{"formula": "Sn2Hg2S2TeSe", "sg": "Pmm2, no. 25", "xc": "PBEsol", "remark": "doubtful: it includes the strain energy of another functional's geometry", "ΔEf [eV per atom]": -0.2}
{"formula": "cubic perovskite BiKO3", "xc": "MACE-MPA-0 (machine-learned potential)", "ΔEf [eV per atom]": -1.2}
{"formula": "PbIn4Te3", "sg": "I4/mcm, no. 140", "xc": "LDA", "ΔEf [eV per atom]": -0.2}
{"formula": "WZr4HfN6", "sg": "Pm, no. 6", "xc": "LDA", "remark": "doubtful: it includes the strain energy of another functional's geometry", "ΔEf [eV per atom]": -1.9}
{"formula": "InBPAs", "sg": "P3m1", "xc": "r2SCAN", "remark": "doubtful: it includes the strain energy of another functional's geometry", "ΔEf [eV per atom]": 0.1}
{"formula": "NiSe", "sg": "P4/nmm, no. 129", "observed": "NiSe (phase not stated): formation enthalpy = -0.306 eV/atom (298 K)", "xc": "rev-vdW-DF2", "ΔEf [eV per atom]": -0.2}
{"formula": "Ta2I", "sg": "C2/m, no. 12", "xc": "PW91", "ΔEf [eV per atom]": 0.5}
{"formula": "ScB7P8", "sg": "P-6m2, no. 187", "xc": "vdW-DF-cx", "remark": "doubtful: it includes the strain energy of another functional's geometry", "ΔEf [eV per atom]": 0.3}
{"formula": "cubic La2O3", "observed": "La2O3 (P-3m1): formation enthalpy = -1794.1 kJ/mol (298 K)", "xc": "r2SCAN", "remark": "doubtful: it includes the strain energy of another functional's geometry", "ΔEf [eV per atom]": -3.8}
{"formula": "ZnPb2Te3", "sg": "I4/mmm, no. 139", "xc": "r2SCAN", "ΔEf [eV per atom]": -0.4}
{"formula": "VMg3N3", "sg": "Cmcm, no. 63", "xc": "PET-OMAD-S (machine-learned potential)", "ΔEf [eV per atom]": -0.9}
{"formula": "GaIn2Sb3", "sg": "C222, no. 21", "xc": "PBE", "ΔEf [eV per atom]": -0.1}
{"formula": "Sn2PbAu2Li", "sg": "R3m, no. 160", "xc": "MACE-MPA-0 (machine-learned potential)", "ΔEf [eV per atom]": -0.3}
{"formula": "GeSi3", "sg": "R3, no. 146", "xc": "PBE", "ΔEf [eV per atom]": 0.0}
{"formula": "SnAl3", "sg": "Cmmm", "xc": "PET-OMat-S (machine-learned potential)", "ΔEf [eV per atom]": 0.1}
{"formula": "Ni3SO6", "sg": "R-3, no. 148", "xc": "PBE+U", "ΔEf [eV per atom]": -1.2}
{"formula": "YScAl2N4", "sg": "R-3m", "xc": "PET-OMat-S (machine-learned potential)", "ΔEf [eV per atom]": -1.4}
{"formula": "Li2SrTa2S7", "sg": "I4/mmm", "xc": "AM05", "remark": "doubtful: it includes the strain energy of another functional's geometry", "ΔEf [eV per atom]": -1.1}
{"formula": "Ba2BiTaO6", "sg": "P21/c", "xc": "PBEsol", "ΔEf [eV per atom]": -2.5}
{"formula": "HfSi3CGe3", "sg": "Pmm2, no. 25", "xc": "r2SCAN", "remark": "doubtful: it includes the strain energy of another functional's geometry", "ΔEf [eV per atom]": 0.1}
{"formula": "ScYN2", "sg": "P4/mmm, no. 123", "xc": "SCAN", "ΔEf [eV per atom]": -2.0}
{"formula": "In3Mg2As3", "sg": "P4mm, no. 99", "xc": "PET-OMat-S (machine-learned potential)", "remark": "doubtful: it relaxed to a cell whose proportions differ from the given one's by over 8%", "ΔEf [eV per atom]": 0.0}
{"formula": "PbSrO3", "sg": "I4/mcm, no. 140", "observed": "PbSrO3 (Pnma): formation enthalpy = -949.4 kJ/mol (powder, 298.15 K, isoperibol solution calorimetry in 6M HCl)", "xc": "vdW-DF-cx", "remark": "doubtful: it includes the strain energy of another functional's geometry", "ΔEf [eV per atom]": -1.9}
{"formula": "GeMoCSn", "sg": "R3m", "xc": "rev-vdW-DF2", "ΔEf [eV per atom]": 0.6}